Crystal  Symmetry  Case  Theory  Remark  Result  expt.
Rb₂MgCl₂I₂  I4/mmm, #139  substitutional selenium on the iodine site (Se_I), site fraction 1/10  DFT-r2SCAN  -  cell length a 5.135 Å; c lattice constant 18.00 Å; average distance from the impurity site to its closest neighbour 2.647 Å; relative change in volume per atom -0.653 %  -
Sc₆Sb₅Te  C2/m, #12  -  DFT-r2SCAN  -  cell length a 7.203 Å; length of lattice vector b 12.48 Å; c lattice constant 7.205 Å; calculated density 5.472 g/cm3; average nearest-neighbour interatomic distance 2.916 Å; lattice angle β of the conventional cell 109.5 degrees  -
Ag9ZnIn2  P4/mmm  -  DFT-r2SCAN  -  cell length a 4.192 Å; c lattice constant 12.10 Å  -
AgP₂BiS₆  P1̄, #2  substitutional titanium on the bismuth site (Ti_Bi), site fraction 1/4  DFT-r2SCAN  -  cell length a 6.435 Å; length of lattice vector b 7.430 Å; c lattice constant 9.734 Å; mean distance between the dopant and its 7 nearest neighbours 2.657 Å; relative change in volume per atom -0.624 %  -
BeS  P3̄m1, #164  -  HSE06+D3  -  cell length a 3.442 Å; c lattice constant 6.140 Å; calculated density 2.165 g/cm3; average nearest-neighbour interatomic distance 2.075 Å; mean separation ⟨d⟩ between sulfur and its 4 closest neighbors 2.102 Å  BeS (cubic, F-43m): density = 2.36 g/cm³ (298 K)
ZrPtIn  F-43m  -  DFT-r2SCAN  -  cell length a 6.410 Å  -
MgPt2Si2  C2/m  -  DFT-r2SCAN  -  cell length a 5.489 Å; length of lattice vector b 6.850 Å; c lattice constant 4.811 Å  -
Zr3RuZn2  P-3m1  -  DFT-r2SCAN  -  cell length a 4.653 Å; c lattice constant 5.769 Å  -
SrCuAs  P6₃/mmc, #194  -  DFT-r2SCAN  -  cell length a 4.246 Å; c lattice constant 8.570 Å  a = 4.273 Å (X-ray diffraction)
Cu₃GaAl₂Se₆  C2, #5  substitutional arsenic on the selenium site (As_Se) (site 4 of 6), site fraction 1/12  DFT-r2SCAN  -  cell length a 7.897 Å; length of lattice vector b 11.08 Å; c lattice constant 12.54 Å; mean distance between the dopant and its 4 nearest neighbours 2.365 Å; relative change in volume per atom 0.107 %  -
Ca₂LaTaO₆  R3̄, #148  -  DFT-r2SCAN  -  cell length a 5.926 Å; c lattice constant 14.26 Å  -
HfSe2  -  As substituting for Se in a sheet, 1 in 32  DFT-r2SCAN  -  cell length a 3.764 Å; thickness d from the bottommost to the topmost atom 3.167 Å; mean distance between the dopant and its 3 nearest neighbours 2.624 Å; relative change in area per atom -0.612 %  -
PtAg₁₅  P6̄m2, #187  -  DFT-PBEsol  -  cell length a 5.711 Å; c lattice constant 9.381 Å  -
CsYbI₃  Pnma, #62  -  DFT-HSE06  doubtful  cell length a 8.847 Å; length of lattice vector b 12.41 Å  -
cubic BaSnO3  Pm-3m  -  DFT-r2SCAN  -  cell length a 4.131 Å  a = 4.115 Å (cubic perovskite)
Tl₂Sn₂S₃  C2/c, #15  -  DFT-r2SCAN  -  cell length a 14.47 Å; length of lattice vector b 8.123 Å; c lattice constant 7.111 Å  -
ZrTiSnS₆  -  substitutional antimony on the sulfur site (Sb_S) (site 1 of 2) in a sheet, site fraction 1/24  DFT-r2SCAN  -  cell length a 6.322 Å; thickness d from the bottommost to the topmost atom 3.789 Å; mean distance between the dopant and its 3 nearest neighbours 2.590 Å; relative change in area per atom 2.895 %  -
Ba₃MoO₆  R3̄, #148  substitutional sulfur on the oxygen site (S_O) (site 1 of 2), site fraction 1/24  DFT-HSE06  -  cell length a 10.33 Å; c lattice constant 12.14 Å; average distance from the impurity site to its closest neighbour 2.604 Å; relative change in volume per atom 2.407 %  -
UBi  Fm-3m  -  DFT-PBEsol  -  cell length a 6.242 Å; calculated density 12.21 g/cm3; average nearest-neighbour interatomic distance 3.121 Å; mean separation ⟨d⟩ between uranium and its 6 closest neighbors 3.121 Å  a = 6.36 Å (NaCl type, x-ray diffraction), density = 11.52 g/cm³ (sodium chloride structure)
Ca₆IrAg₅  C2/m, #12  substitutional palladium on the silver site (Pd_Ag) (next to 8 Ca), site fraction 1/15  DFT-r2SCAN  -  cell length a 5.107 Å; length of lattice vector b 15.30 Å; c lattice constant 7.292 Å; mean distance between the dopant and its 8 nearest neighbours 3.078 Å; relative change in volume per atom -0.784 %  -
vesignieite BaH₂Cu₃V₂O₁₀  C2/m, #12  -  DFT-r2SCAN  not the ground state  cell length a 10.15 Å; length of lattice vector b 5.938 Å; c lattice constant 7.873 Å  a = 10.271, b = 5.911, c = 7.711 Å (on the paper's own axes)
NbMo₄SSe₉  Cm, #8  -  r²SCAN+D3(BJ)  -  cell length a 5.776 Å; length of lattice vector b 16.64 Å; c lattice constant 6.610 Å; calculated density 6.656 g/cm3; average nearest-neighbour interatomic distance 2.496 Å; lattice angle β of the conventional cell 106.7 degrees  -
Rb2VCl5Br  I4mm  Cr substituting for V, 1 in 4  DFT-r2SCAN  -  cell length a 7.101 Å; c lattice constant 10.07 Å; mean distance between the dopant and its 6 nearest neighbours 2.380 Å; relative change in volume per atom 0.203 %  -
Mo₃B₂  P4/mbm, #127  substitutional chromium on the molybdenum site (Cr_Mo) (12-fold site), site fraction 1/18  DFT-r2SCAN  -  cell length a 5.980 Å; c lattice constant 3.138 Å; mean distance between the dopant and its 12 nearest neighbours 2.583 Å; relative change in volume per atom -1.232 %  -
WPd₁₂  Im3̄, #204  -  DFT-r2SCAN  -  cell length a 7.386 Å  -
VO₃  C2/m, #12  substitutional chlorine on the oxygen site (Cl_O) (site 4 of 6), site fraction 1/24  rVV10  -  cell length a 11.68 Å; length of lattice vector b 3.633 Å; c lattice constant 11.81 Å; mean distance between the dopant and its 3 nearest neighbours 2.532 Å; relative change in volume per atom 11.34 %  -
Hf₅In  P4/mmm, #123  -  DFT-r2SCAN  -  cell length a 3.139 Å; c lattice constant 13.55 Å  -
CoSn2  I4/mcm  Pd substituting for Co, 1 in 8  DFT-r2SCAN  -  cell length a 6.341 Å; c lattice constant 5.483 Å; mean distance between the dopant and its 10 nearest neighbours 2.800 Å; relative change in volume per atom 1.986 %  -
tetragonal YOCl  P4/nmm, #129  -  DFT-r2SCAN  -  cell length a 3.892 Å; c lattice constant 6.693 Å; calculated density 4.598 g/cm3; average nearest-neighbour interatomic distance 2.519 Å; shortest nearest-neighbor distance 2.243 Å  a = 3.903, c = 6.597 Å (PbFCl type)
rhombohedral perovskite LaAlO₃  -  substitutional zinc on the aluminum site (Zn_Al), site fraction 1/14  DFT-r2SCAN  -  cell length a 5.389 Å; c lattice constant 13.13 Å; mean distance between the dopant and its 6 nearest neighbours 2.004 Å; relative change in volume per atom 0.955 %  -
B₃PAsSb  Cm, #8  -  DFT-r2SCAN  -  cell length a 11.38 Å; length of lattice vector b 3.426 Å; c lattice constant 4.865 Å; calculated density 5.040 g/cm3; average nearest-neighbour interatomic distance 2.031 Å; lattice angle β of the conventional cell 115.3 degrees  -
Pt6ZnSb  Fm-3m  -  DFT-r2SCAN  -  cell length a 7.940 Å  -